When a neutral Ir monovacancy in Ca2IrCuN (space group P4/mmm, #123) (cell size N_atoms = 30) is calculated with GGA-PBEsol, the near-Fermi-level density of states (DOS, window half-width ≈ 0.4 eV) is 0.385 states/eV per atom. When a (11-20)-oriented surface of Nb2AuC (space group R3m, #160) (4.7 Å thick) is calculated with r2SCAN meta-GGA, the work function Φ is 4.0 eV. Experimentally, Co2FeSi (L2_1 full Heusler, Fm-3m) has an ordered moment of 2.6 μB (for Fe, 300 K, XMCD at L2). We ran GGA-PBEsol on Co2FeSi (space group P4/mmm, #123) and found that its near-Fermi-level density of states (DOS, window half-width ≈ 0.4 eV) is 0.908 states/eV per atom, its spin polarization P close to the Fermi level is -54.62 % and its largest single-site spin moment (m_max) is 2.656 μB. We ran HSE06 hybrid DFT on a (11-20)-oriented surface of Mg2Cd3SSe4 (space group R3m, #160) (4.2 Å thick) and found that its average distance from each atom to its closest neighbor is 2.494 angstrom, its film thickness measured between the outermost atomic centers is 2.685 angstrom and its shortest interatomic distance d_min is 2.361 angstrom. We ran DFT-LDA on a neutral Se monovacancy (site 4 of 5) in Ti2Sn2SSe7 (space group P1, #1) (cell size N_atoms = 36) and found that its near-Fermi-level density of states (DOS, window half-width ≈ 0.4 eV) is 0.356 states/eV per atom. When In incorporated on the Bi sublattice in Pt2BiTe3 (space group P-3m1, #164) (1-in-6 replacement) is calculated with HSE06 hybrid DFT, the near-Fermi-level density of states (DOS, window half-width ≈ 0.4 eV) is 0.314 states/eV per atom. When B8As3P5 (space group Cm, #8) is calculated with MS1, the me* is 0.30 m₀. We ran HSE06 hybrid DFT on a neutral Ga monovacancy (next to 4 As) in ordered GaAs0.75Sb0.25 (space group Pmm2, #25) (cell size N_atoms = 32) and found that its computed electronic gap between occupied and empty levels is 0.000 eV. We ran AM05 on Co incorporated on the Fe sublattice in Zr3FeSi3 (space group C2/m, #12) (1-in-6 replacement) (remark: doubtful: it includes the strain energy of another functional's geometry) and found that its substitutional energy is -0.2 eV. We ran rev-vdW-DF2 on K incorporated on the Sr sublattice (site 2 of 2) in Sr3ScTa2O9 (space group P-3m1, #164) (1-in-6 replacement) (remark: doubtful: it includes the strain energy of another functional's geometry) and found that its substitutional energy is 0.7 eV. We ran GGA-PBEsol on a (101) thin film of Nb8Ru (≈9-Å-thick layer, film plane {310} in the underlying cubic frame, outermost Nb exchanged for Ta) and found that its work function Φ is 3.9 eV. We ran MACE-MPA-0+D3(BJ) (machine-learned potential) on neutral interstitial Sb in Ga3AlAs2Sb2 (space group Pm, #6) (32-atom supercell, referenced to the pure elements) and found that its formation energy E_f is 2.6 eV. We ran GGA-PBEsol on Zn incorporated on the Pt sublattice in PtPd3P (space group C2/m, #12) (1-in-6 replacement) and found that its substitutional energy is -0.2 eV. When neutral H in an interstitial position in Ge5Te6 (space group C2/m, #12) (33-atom simulation cell, Ge-rich chemical potentials) is calculated with HSE06 hybrid DFT (remark: doubtful: it includes the strain energy of another functional's geometry), the formation energy E_f is 0.3 eV. We ran GGA-PBEsol on a (001)-oriented surface of VPd2NiGe2 (space group P-4m2, #115) (13.3 Å thick) and found that its average distance from each atom to its closest neighbor is 2.505 angstrom, its film thickness measured between the outermost atomic centers is 10.85 angstrom and its shortest interatomic distance d_min is 2.471 angstrom. When the (100) surface of Na3CrO4 (space group I-42m) (12.5 Å film) is calculated with r2SCAN meta-GGA, the work function Φ is 3.3 eV. We ran HSE06 hybrid DFT on La2RuSi (space group R3m, #160) and found that its near-Fermi-level density of states (DOS, window half-width ≈ 0.2 eV) is 0.679 states/eV per atom and its average vF is 2.898 10⁵ m/s. We ran r²SCAN+D3(BJ)-ATM on TiNb5Ge2 (space group Amm2) and found that its near-Fermi-level density of states (DOS, window half-width ≈ 0.4 eV) is 0.692 states/eV per atom and its alloy formation enthalpy from the Cmcm parent compounds Ti3Ge and Nb3Ge is 31.45 meV atom⁻¹. We ran HSE06 hybrid DFT on TiTaNbMo6 (space group Fmm2) and found that its near-Fermi-level density of states (DOS, window half-width ≈ 0.4 eV) is 0.575 states/eV per atom. We ran r2SCAN meta-GGA on Ge incorporated on the Ga sublattice in ScZn2Ga (space group P4/mmm, #123) (12.5% Ge-doped) and found that its near-Fermi-level density of states (DOS, window half-width ≈ 0.4 eV) is 0.470 states/eV per atom. Measurements on SnS (orthorhombic monolayer, Pnma) find an optical gap of 1.4 eV (monolayer, UV-visible absorption). We ran HISS on a nanosheet of SnS (space group Cmc2_1, #36) (5-layer stack) and found that its computed E_gap is 1.8 eV. We ran HSE03 on a (110)-oriented surface of Nb5Mo4Al (space group P4/mmm, #123) (4.6 Å thick) and found that its near-Fermi-level density of states (DOS, window half-width ≈ 0.2 eV) is 0.945 states/eV per atom. We ran PET-OMAD-S (machine-learned potential) on Cs2TeCl4Br2 (space group I4/mmm, #139) and found that its E_f is -1.3 eV/atom. When a (100)-oriented surface of MgCd2Hg2Se5 (space group I-4m2, #119) (4.3 Å thick) is calculated with mTASK, the conduction band minimum below the vacuum level is 3.3 eV.